Q: What does hybrid DFT (HSE06) give for CsO3Cl (R3m)?
A: The calculated band gap is 7.00 eV.

Task: estimate the PW91 result for YLaS2 (P4/mmm).
Answer: calculated band gap 0.00 eV

Q: What does DFT (LDA) give for L12 TaRh3 (Pm-3m)?
A: The calculated band gap is 0.00 eV.

Task: estimate the HSE06@PBE result for CdCl2 (R-3m) (under 3 GPa).
Answer: calculated band gap 4.70 eV
In experiments on CdCl2 (R-3m) at ambient pressure, the band gap is 6.4 eV (single crystal, near-normal-incidence reflectance).